First-principles data

SeTeZn2 (#115) (-1% [110] uniaxial strain) was studied in DFT (PBE) (remark: without LO-TO splitting), where its maximum zone-center phonon frequency (no LO-TO splitting) equals 185 1/cm. Nb (Im-3m) was studied in DFT (PBE), where its volume per atom equals 18.3 Å³/atom. Experiment gives it a volume of 17.98 Å³/atom (diffraction). Within DFT (PBEsol), AsLi6P (#123) is found to have an electronic DOS in a window of about ±0.2 eV centered on the Fermi energy of 0.445 states/eV per atom. LaRu3Si2 (#191) (P63/m starting geometry) was studied in DFT (PBE) (remark: doubtful: it includes the strain energy of another functional's geometry), where its relative total energy (P6/mmm phase taken as zero) equals 0.32 meV/atom. α-TiO (C2/m) (+1% biaxial strain in the (001) plane) was studied in SevenNet-l3i5 (machine-learned potential), where its strain energy per atom equals 1.825 meV/atom and its direction-averaged in-plane stress σip (positive for tension) equals 2.641 GPa. Within PW91, cubic perovskite O3PbSn (#221) is found to have an electron band mass of 0.25 m0. Within DFT (PBE), CoHfSi2 (#51) is found to have an electronic DOS in a window of about ±0.2 eV centered on the Fermi energy of 0.748 states/eV per atom. GeSe3Sn2 (#164) was studied in DFT (PBEsol), where its volume per atom equals 24.7 Å³/atom. AlC2V (#156) was studied in PET-OMat-S (machine-learned potential), where its heat of formation equals 0.14 eV atom⁻¹. CMoNNb (#156) (ε_biax = +2.4% in the (0001) plane) was studied in DFT (PBE), where its volume per atom equals 11.2 Å³/atom. Co2CuNi (#44) was studied in MACE-MPA-0 (machine-learned potential), where its G_VRH equals 77.76 GPa, its Young's modulus (Voigt–Reuss–Hill average) equals 203.9 GPa, its polycrystalline Poisson's ratio ν (Hill average) equals 0.311, its longitudinal sound velocity vl (polycrystalline) equals 5.640 km s⁻¹, its polycrystalline transverse sound velocity equals 2.953 km s⁻¹ and its elastic Debye temperature θD equals 439.8 K. BaO9Pb3Sr2 (#123) (lattice parameters set to BaSr2Ti3O9 values) was studied in r2SCAN meta-GGA, where its mean nearest-neighbour (NN) spacing equals 2.128 Å and its average distance from the Pb site to its 6 nearest neighbors equals 1.972 Å. AgAs2BaRh (#119) (ε_biax = -3% in the (001) plane) was studied in SevenNet-l3i5 (machine-learned potential), where its volume per atom equals 22.3 Å³/atom. Within revPBE, 2H-Si (ε_biax = -2.25% in the (0001) plane) is found to have a strain energy per atom of 14.79 meV/atom and a direction-averaged in-plane stress σip (positive for tension) of -5.222 GPa. Within DFT (PBE), B3Hg5Ni7 (#51) is found to have a heat of formation of 0.09 eV atom⁻¹. Within r2SCAN meta-GGA, CO2 (P6222) is found to have an electron band mass of 1.22 m0. Within DFT (PBE), BaCaRu2O6 (P4/mmm) (on the lattice of BaCaZr2O6) is found to have a net magnetic moment μ of 0.48 μB per atom. Within DFT (PBE), C6MoTa5 (#12) (external pressure of 10 GPa) is found to have a calculated bandgap energy of 0.00 eV. WO3 (Pm-3m) (+2.4% uniaxial strain along [111], other dimensions held) was studied in r2SCAN meta-GGA, where its calculated bandgap energy equals 0.87 eV. Measurements on unstrained WO3 (phase not stated) find a band gap of 2.7 eV (indirect, approximate). Within MACE-MPA-0 (machine-learned potential), CdMgO4Zn2 (#156) (P3m1 configuration, 30% heteroatomic pairs) is found to have a heat of formation of -1.73 eV atom⁻¹. Within PET-OMAD-S (machine-learned potential), Mg2O3Zn (#12) (ε_biax = -3% in the (010) plane) is found to have a strain energy per atom of 20.44 meV/atom and a direction-averaged in-plane stress σip (positive for tension) of -11.73 GPa. Within PW91, CaHf2O6Sr (#123) (remark: doubtful) is found to have a mh* (harmonic average over directions) of 1.225 m0. Within r2SCAN meta-GGA, MnFe2Pd (Pmmm) (on the lattice of MnFe2Ni) is found to have a net magnetic moment μ of 2.33 μB per atom. Within r2SCANh, a sheet of Hf2S3Se3 is found to have a calculated min. direct gap of 1.343 eV. Within DFT (PBEsol), Cu2GaMnSe4 (#82) is found to have a length of lattice vector a of 5.522 Å, a unit cell dimension c of 11.19 Å, a ρ of 5.525 g/cm^3, a mean nearest-neighbour (NN) spacing of 2.389 Å, a d_min(Ga–first shell) of 2.428 Å and a longest center-to-vertex distance in the Ga coordination polyhedron of 2.428 Å. Within DFT (PBEsol), AsS3Tl3 (#160) (ε_biax = +2% in the (11-20) plane) is found to have a volume per atom of 26.3 Å³/atom. In the lab, unstrained AsS3Tl3 (R3m) shows a volume of 26.41 Å³/atom (diffraction). Within DFT (PBE), AlC2CdNb4 (#187) is found to have an electronic DOS in a window of about ±0.2 eV centered on the Fermi energy of 0.426 states/eV per atom. Ni2RuSi6 (#164) (applied [11-20]–[1-100] shear of +4.5%) was studied in AM05, where its electronic DOS in a window of about ±0.2 eV centered on the Fermi energy equals 0.271 states/eV per atom. Within AM05, O4ScTa (#115) is found to have a mh* (harmonic average over directions) of 1.216 m0. LiNiSi4 (I4/mcm) was studied in DFT (PBE), where its highest spin magnetic moment among all atomic sites equals 0.000 μ_B. Ag3Mn2Pd3 (#107) (+0.75% [001] uniaxial strain) was studied in DFT (PBE), where its net magnetic moment μ equals 1.10 μB per atom. SSeSn2 (#31) (ε_biax = -2% in the (010) plane) was studied in rev-vdW-DF2, where its volume per atom equals 25.4 Å³/atom.